First-principles data

Within r2SCAN+rVV10, rhombohedral GeTe (germanium telluride) [R-3m] is found to have a volume of 28.5 Å³ per atom. As measured, GeTe (Fm-3m) has a volume of 27.16 Å³/atom (diffraction).

Within r2SCAN+U, orthorhombic NiCdPbO4 [Imma] is found to have an electron mass (along c) of 0.22 m_e, an electron mass (along a) of 0.25 m_e and an electron mass (along b) of 0.27 m_e.